Calculated properties

Calculations on the (100) surface of Fe2Pt4Ni3 (C2/m) (7.8 Å film) with r²SCAN yield a WF of 4.40 eV.
Calculations on a neutral vacancy on the Te sublattice (v_Te) (site 7 of 8) in V2WMoTe8 (P3m1) (48 atoms per supercell) with SCAN+rVV10 (remark: doubtful: the moment doesn't fit the electron count, so bands are partly filled on this k-mesh) yield a total spin magnetic moment of the cell of 7.546 μB and a largest atomic spin magnetic moment of 1.715 μB.
With HSE06, we obtain for Au3AgSn2 (Cmcm) a calculated band gap Eg of 0.00 eV.
With r²SCAN, we obtain for a (100)-oriented slab of NiAu5 (approximately 13 Å in thickness, {100}-oriented in the parent tetragonal frame, copper in place of the outermost gold) a calculated band gap Eg of 0.00 eV.
With HSE06, we obtain for a Cu dopant on a Zn site (Cu_Zn) in α-dipotassium tetrabromozincate (P2_1/m) (doped with 12.5% copper) a length of lattice vector a of 7.463 angstrom, a lattice constant b of 7.561 angstrom, a c of 9.164 angstrom, a ⟨d⟩ from the doped site to its 4 NNs of 2.401 angstrom and a volume change per atom of -0.364 %.
With PBEsol, we obtain for the (001) surface plane of Au8Cu (I4/mmm) (3.9 Å thick film) a calculated band gap Eg of 0.00 eV.
With SevenNet-l3i5 (machine-learned potential), we obtain for F substituting for O (site 2 of 6) in SrLa3Ti4O12 (Pmm2) (1 in 24) a substitution energy of 0.59 eV.
Calculations on a Mg dopant on an In site (Mg_In) (site 1 of 2) in RbAcIn2Br6 (R3) (substitution level 1/6) with PBEsol yield a calculated widest gap in the density of states around EF of 1.866 eV and a calculated electronic gap between occupied and empty levels of 0.231 eV.
Calculations on the (001) surface plane of InSn2 (I4/mmm) (7.4 Å thick film) with HSE06 yield a calculated band gap Eg of 0.00 eV.
With MS0, we obtain for NbMoPd4 (Pmmm) a density of states N(E) averaged over approximately EF ± 0.2 eV of 0.605 states/eV per atom.
Calculations on Zr5Ni2Pt (P-4m2) with PBEsol+DMFT yield a largest long-lived d-shell local moment in the paramagnetic state of 0.061 μB, a largest instantaneous d-shell magnetic moment of 1.067 μB and a mass enhancement m*/m of 1.102.
Calculations on CoNi3Cu6 (C2) with EAM (force field) yield a V/N of 11.5 Å3/atom.
Calculations on a Mg dopant on a Bi site (Mg_Bi) (next to 1 Sb and 5 Se) in Bi3SbSe3 (P2_1/m) (substitution level 1/12) with MACE-MPA-0 (machine-learned potential) yield a substitution energy of -1.32 eV.
With r²SCAN, we obtain for MoIr4Rh2Ga (P4/mmm) a ΔEf of -0.32 eV per atom.
Calculations on a neutral vacancy on the Te sublattice (V_Te) (next to 1 Mo and 2 Ti) in Ti2WMoTe8 (Pmm2) (24-atom cell, chemical potentials of the pure elements) with rVV10 yield a defect formation energy of 1.39 eV.
With r²SCAN, we obtain for SrMnRhGe2 (I-4m2) a net magnetization of 0.57 μ_B/atom.
With r²SCAN, we obtain for orthorhombic perovskite yttrium orthoscandate a modulus of rigidity (Hill average) of 89.49 GPa, a Young's modulus (Voigt–Reuss–Hill average) of 230.0 GPa, a νH of 0.285, an aggregate compressional wave velocity VP of 7.770 km s⁻¹, a polycrystalline transverse sound velocity of 4.260 km s⁻¹ and a Debye temperature from elastic constants of 613.4 K.
Measurements on CuBS2 (I-42d) find an optical gap of 3.61 eV (at an unstated temperature, by diffuse reflectance, on a powder). With HSE06, we obtain for Cd substituting for B in CuBS2 (I-42d) (1 in 10) a calculated widest gap in the density of states around EF of 2.878 eV and a calculated electronic gap between occupied and empty levels of 0.000 eV.
Calculations on a Pb dopant on a Sb site (Pb_Sb) in Ti4AuSbN2 (P-6m2) (substitution level 1/4) with HISS yield a density of states N(E) averaged over approximately EF ± 0.4 eV of 0.504 states/eV per atom.
With rMS-RPBEl, we obtain for Mg substituting for Li in KLi2LuSb2 (P-3m1) (1 in 18) a calculated widest gap in the density of states around EF of 0.731 eV and a calculated electronic gap between occupied and empty levels of 0.000 eV.
Calculations on the (11-20) surface plane of RbCaCO3F (P-6m2) (12.8 Å thick film) with HSE06 yield a calculated band gap Eg of 5.39 eV.
Calculations on the (100) surface plane of Au3GaSn (P2_1/m) (10.9 Å thick film) with AM05 yield a WF of 4.42 eV.
With r²SCAN, we obtain for a neutral vacancy on the Sr sublattice (V_Sr) (site 1 of 2) in Sr2NiGe (R3m) (28-atom cell, chemical potentials of the pure elements) a defect formation energy of 2.28 eV.
With r²SCAN, we obtain for Ca6PdAu5 (Cmmm) a ΔEf of -0.80 eV per atom.